First-principles data

Crystal, Space group, System, Method, Volume [Å^3/atom], lab value
Mo6NbTi, "P4/mmm, No. 123", -, SCAN, 15.8, -
Y2Se2Te, "Immm, No. 71", -, PBEsol, 30.9, -
MoVTa10, "C2/m, No. 12", -, PET-OMat-S (machine-learned potential), 17.7, -
NbTaHf2N4, "P3m1, No. 156", -, PBEsol, 10.9, -
GeC, "P4_2/mnm, No. 136", -, LAK, 13.0, -
TiGe, "P4/mmm, No. 123", -, r²SCAN, 15.7, -
WAs, "P4/nmm, No. 129", -, r²SCAN, 15.7, -
AgRhMo2, "Pmmm, No. 47", -, HSE06, 15.1, -
TiRe2Mo, Fm-3m, -, PBEsol, 14.8, -
Ga5CoZr, "P4/mmm, No. 123", -, r²SCAN, 15.8, -
AlTiSr2O6, "Fm-3m, No. 225", -, PBEsol, 11.3, -
Mo3Ti, "Immm, No. 71", -, PET-OMAD-S (machine-learned potential), 15.3, -
Zn2Ti6C, "P-62m, No. 189", -, HSE06, 14.7, -
Zr3Mg2SrN6, "C2/m, No. 12", -, PBEsol, 12.5, -
Cu3N, Pm-3m, -, PET-OMat-S (machine-learned potential), 13.8, volume = 13.87 Å³/atom (diffraction)
ordered AlP0.5As0.5, "R-3m, No. 166", +1.6% biaxial strain in the (0001) plane, GFN1-xTB (tight binding), 17.1, -